According to r²SCAN, NiFeB2 [Amm2, No. 38] has a volumetric mass density of 7.10 g/cc, an E_compound − E_competing phases of -7 meV/atom, a cohesive energy per atom of 5.69 eV/atom and an electronic density of states at the Fermi level N(EF) of 0.28 per eV per atom.
At the r²SCAN level, TlRbO2 [R-3m, No. 166] shows an incompressibility of 83 GPa.
According to r2SCAN+U, SrNi3O6 [R-3c] has an average volume per atom of 12.5 Å³/atom.
At the r2SCAN+U+rVV10 level, VO(AsO4) [P4/n] shows a calculated band gap of 2.57 eV.
At the r²SCAN level, Co2BaO4 [Ama2, No. 40] shows a ΔHf of -1.76 eV/atom.
At the r²SCAN level, NaCaPt2Cd [Pmmm] shows an average volume per atom of 21.6 Å³/atom.
At the GGA-PBE level, Sn2Hf5S12 [P-3m1, No. 164] (spin-unpolarized) shows a ΔHf of -1.31 eV/atom.
According to HSE, CsAlF4 (cesium tetrafluoroaluminate) [P4/mmm, No. 123] has an average volume per atom of 15.3 Å³/atom. Experimentally, CsAlF4 (P-62m) has a volume of 16.12 Å³/atom (diffraction).
At the r2SCAN+rVV10 level, AuCsSe [Cmcm, No. 63] shows a volumetric mass density of 6.49 g/cc, an E_compound − E_competing phases of -35 meV/atom and a cohesive energy per atom of 3.29 eV/atom.
According to r2SCAN+rVV10, Ca3Na2Cl8 [Pmmm, No. 47] has a net magnetization of 0.00 μ_B/atom.
According to PBEsol+U+V, VFe3O6 [Pna21, No. 33] (element: Fe) has a mean linear-response U of 6.18 eV, an average metal–ligand intersite Hubbard V from linear response of 1.13 eV and a d-state share of the valence band edge calculated with PBEsol+U+V of 39 %.
According to r2SCAN+rVV10, PtBr2 [R-3m] has a volumetric mass density of 7.78 g/cc and a cohesive energy per atom of 3.06 eV/atom. When PtBr2 (phase not stated) is measured, the density is 6.65 g/cm³ (298 K) and the cohesive energy is 2.96 eV per atom (heats of formation).
According to r²SCAN, Pb2Ni2Ca13 [I4/mmm, No. 139] has a calculated band gap of 0.00 eV.
At the GGA-PBE level, Pt4GdSi2 [Cmmm, No. 65] shows an average volume per atom of 17.0 Å³/atom.
According to r2SCAN+rVV10, NdTaO4 (neodymium tantalate) [Pnma, No. 62] (remark: 4f levels left out) has a calculated band gap of 4.04 eV.
At the r2SCAN+rVV10 level, KRbS [Pnma, No. 62] shows an average volume per atom of 31.6 Å³/atom.